Simulation summary

| formula | space group | system | method | remark | result | experimental value |
|---|---|---|---|---|---|---|
| monoclinic SnHg2Zn3Se6 | C2 | - | HSE06 | doubtful: it includes the strain energy of another functional's geometry | formation energy per atom -0.4 eV/atom | - |
| monoclinic Ca4Mg2As2BiSb | Cm | under uniaxial strain of +0.5% in the [001] direction | PBE0 | - | calculated band gap 2.3 eV | - |
| tetragonal Fe3Pt2Ni5 | P4/mmm | - | PBEsol | - | net spin moment 1.1 μB/atom | - |
| NiWO4 | P2/c | +1% biaxial strain in the (010) plane | HSE06 | - | largest atomic spin magnetic moment 1.734 μ_B; median of the optical transition energies 7.998 eV | unstrained NiWO4 (P2/c): ordered moment 2.25 μB (single crystal, for Ni, single-crystal neutron diffraction) |
| VO2 | Fm-3m | - | r²SCAN | - | DOS near E_F (about ±0.2 eV) 0.635 states/eV per atom; Fermi-surface average of v_F 1.471 10⁵ m/s; electron spin polarization in an energy window around E_F 100 %; largest atomic spin magnetic moment 1.177 μ_B | - |
| hcp Ni | P63/mmc | - | MEAM (force field) | - | Voigt–Reuss–Hill shear modulus 94.71 GPa; Young's modulus (Voigt–Reuss–Hill average) 243.1 GPa; c11 335.0 GPa; c12 139.3 GPa; c13 92.13 GPa; c33 367.1 GPa | Ni (Fm-3m): shear modulus 73 GPa, Young's modulus 214 GPa (293 K) |
| monoclinic Lu3Sc3P2As3Sb | Cm | - | PBEsol | - | density 7.000 g cm⁻³; ⟨d_NN⟩ 2.694 Å; a 17.00 Å; b-axis lattice constant 3.897 Å; cell parameter along the c axis 7.852 Å; β (conventional cell) 103.0 ° | - |
| rhombohedral HfPd4Al3 | R-3m | - | WC | - | formation energy per atom -0.8 eV/atom | - |
| tetragonal Ce2CuRuSi2 | P-4m2 | -1.5% equibiaxial strain in (001) | PBEsol | - | a 3.996 Å; cell parameter along the c axis 6.837 Å; density 7.622 g cm⁻³; ⟨d_NN⟩ 2.614 Å; minimum first-shell distance around Si 2.426 Å; longest Si bond length in the first coordination shell 2.426 Å | - |
| Zr2Mo3WO16 | P1 | - | r²SCAN | - | longest W bond length in the first coordination shell 2.050 Å | - |
| Ta4Ru2NiPdSn4 | I-4 | - | r²SCAN | - | atomic volume 19 Å3/atom | - |
| monoclinic HfZrMo4O16 | Pm | - | r²SCAN | - | a 7.315 Å; b-axis lattice constant 5.891 Å; cell parameter along the c axis 9.168 Å; density 3.823 g cm⁻³; ⟨d_NN⟩ 1.784 Å; β (conventional cell) 90.04 ° | - |
| BaCu2O3 | Cmmm | +1% biaxial strain in the (001) plane | HSE06 | - | calculated band gap 0.0 eV | - |
| orthorhombic Nb2CoAl3 | Cmmm | - | LDA | - | atomic volume 15 Å3/atom | - |
| TaRh | Pmma | - | SOGGA | - | formation energy per atom -0.5 eV/atom | - |
| orthorhombic Hf2Zr4CoSn2 | Amm2 | - | PBEsol | - | Debye temperature derived from elastic moduli 303.1 K | - |